Compound & Space group & System & Theory & Result & experimental value \\
\hline
bixbyite In2O3 & Ia-3 & -0.75% biaxial strain in the (111) plane & SevenNet-l3i5 (machine-learned potential) & E$_{strain}$ 1.059 meV/atom; mean in-plane stress σ$_{∥}$ (positive = tensile) -1.672 GPa & - \\
C$_{16}$H$_{28}$CuN$_{2}$O$_{2}$ & C2/c, #15 & - & rVV10 & E$_{form}$ -0.23 eV per atom & - \\
C$_{3}$H$_{6}$MoN$_{2}$O$_{6}$ & P2$_{1}$/m, #11 & - & r2SCAN+rVV10 & volume 10.3 Å³/atom & volume = 10.82 Å³/atom (173 K, diffraction) \\
Mo-Al compound Mo$_{2}$Al$_{3}$ & I4/mmm, #139 & on the lattice of Fe2Al3 & r2SCAN & C$_{11}$ 275.3 GPa; C$_{12}$ 484.9 GPa; C$_{13}$ 358.1 GPa; C$_{33}$ 373.0 GPa; C$_{44}$ 242.5 GPa & - \\
zirconium ruthenium silicide Zr$_{2}$RuSi$_{2}$ & Immm, #71 & - & PET-OMat-S (machine-learned potential) & minimum optical phonon frequency ω$_{min}$ at the Γ point (imaginary modes negative) 151.3 cm^-1 & - \\
Cd-Ag compound CdAg$_{3}$ & Cmcm, #63 & - & SOGGA & density of states N(E) averaged over approximately E$_{F}$ ± 0.2 eV 0.220 states/eV per atom; ΔE relative to Pm$\bar{3}$m 12.49 meV/atom & - \\
Sn$_{3}$Ge$_{2}$Si$_{3}$ & P3m1, #156 & at 2 GPa & r2SCAN & lattice constant a 4.100 angstrom; c-axis lattice parameter 13.82 angstrom; ρ 4.832 g/cm^3; mean distance to the closest neighbouring atom 2.486 angstrom; d$_{min}$(Sn–first shell) 2.540 angstrom; distance from tin to the furthest atom in its first coordination sphere 2.705 angstrom & - \\
Sc4Co2NiZn & R-3m & - & mBEEF & density of states N(E) averaged over approximately E$_{F}$ ± 0.2 eV 0.684 states/eV per atom & - \\
strontium calcium sulfide SrCa$_{3}$S$_{4}$ & Cmmm, #65 & - & PET-OMat-S (machine-learned potential) & arithmetic mean of the Voigt and Reuss shear moduli 37.10 GPa; Hill Young's modulus E$_{H}$ 90.80 GPa; polycrystalline Poisson's ratio ν (Hill average) 0.224; aggregate compressional wave velocity V$_{P}$ 6.051 km s⁻¹; speed of sound (shear waves, polycrystal) 3.610 km s⁻¹; θ$_{D}$ from elastic constants 409.6 K & - \\
NbCo3Te4 & P-43m & - & r2SCAN & volume 22.8 Å³/atom & - \\
Cu2ZnSiS3Te & Cc & - & PBEsol & ρ 4.703 g/cm^3; mean distance to the closest neighbouring atom 2.265 angstrom; lattice constant a 10.78 angstrom; b-axis lattice constant 7.685 angstrom; c-axis lattice parameter 7.577 angstrom; conventional unit cell angle β 90.01 degrees & - \\
Hg$_{3}$ZnS$_{2}$Se$_{2}$ & Cmm2, #35 & -3% uniaxial strain along [100] & Stillinger-Weber (force field) & volume 25.0 Å³/atom & - \\
Ti-Ta-V compound Ti$_{2}$Ta$_{3}$V$_{3}$ & Immm, #71 & at 20 GPa & r2SCAN & volume 14.6 Å³/atom & - \\
Nb3Zr2W3 & Immm & - & PBEsol & volume 17.6 Å³/atom & - \\
bcc Sb & - & at 4 GPa & HSE06 & calculated electronic band gap 0.00 eV & Sb (amorphous) at ambient pressure: band gap = 0.1 eV \\
In$_{2}$Ga$_{5}$P$_{5}$Sb$_{2}$ & R3m, #160 & - & r2SCAN & volume 24.2 Å³/atom & - \\